We ran HSEsol on InSnAu4Sb2Bi4 (Pm) and found that its volume is 26.4 Å³ per atom.

We ran HSE on BeZn3S4 (P-43m) and found that its energy of formation is -0.98 eV per atom.

We ran BLYP+D3(BJ)-ATM on Sn_Mg in ilmenite-type MgGeO3 (1 in 8) and found that its computed widest gap near the Fermi level is 2.186 eV and its computed gap between filled and empty levels is 1.458 eV. Experiment gives undoped MgGeO3 (Pbca) an optical gap of 5.68 eV (polycrystal, 295 K, diffuse reflectance).

When Mo_Ti in TiIrRhIn (I-4m2) (1 in 8) is calculated with r²SCAN, the density of states within about 0.4 eV of the Fermi level is 0.382 states/eV per atom, the spin polarisation near the Fermi level is 13.92 % and the largest spin moment on one atom is 0.909 μB.

We ran HSE on SrAu3Ag2 (P6/mmm) and found that its density of states within about 0.4 eV of the Fermi level is 0.340 states/eV per atom.

We ran HSE on the (100) surface of Ca2ZnNAs (P21/m) (19.0 Å film) and found that its ionization potential is 2.70 eV.

We ran GGA-PBEsol on a (110) thin film of Ir4Co5 (about 11 Å thick ({100} on the underlying cubic axes), with Rh for the outermost Co) and found that its computed band gap is 0.00 eV.

When CsBC4N4 (I41/a) is calculated with HSE, the computed widest gap near the Fermi level is 7.940 eV and the computed gap between filled and empty levels is 7.940 eV.